Simulation summary

At the PBEsol level, BaTaIrO6 (P312) shows a lowest zone-centre optic mode frequency (negative when imaginary) of 78.88 1/cm.
At the AM05 level, Al4Sb3Se (Cmmm, orthorhombic) shows a D(E) averaged from about 0.2 eV below to about 0.2 eV above EF of 0.406 states/eV per atom.
According to r2SCAN, intermetallic TiNb2Ru4Al (R-3m, rhombohedral) ((0001) plane strained biaxially by -2%) has a mean atomic volume of 14.5 Å3/atom.
According to PBEsol, cadmium vanadium oxide (CdV2O4) (Cmcm, orthorhombic) (remark: not the ground state; doubtful) has a net spin moment of 0.14 μB/atom.
At the PBEsol level, calcium copper telluride (CaCuTe2) (P4/mmm, tetragonal) shows an E_f of -0.54 eV/atom.
At the r²SCAN+D3(BJ) level, tantalum sulfide (TaS3) (P21/m, monoclinic) shows a mean atomic volume of 17.9 Å3/atom. Experiment gives TaS3 (C2/m) a volume of 19.46 Å³/atom (293 K, diffraction).
According to LDA, C10H4N2S2 (P21/c, monoclinic) ((010) plane strained biaxially by +2%) has a theoretical Eg (direct) of 1.901 eV.
At the PET-OMat-S (machine-learned potential) level, Na3Ag3Zn2NiO6 (P31m, trigonal) shows an elastic stiffness constant C44 of 5.11 GPa, an isotropic Poisson ratio (VRH) of 0.407, an isotropic aggregate VP of 3.712 km/s, a polycrystalline shear wave velocity of 1.468 km/s and a θD from the mean sound velocity of 206.0 K.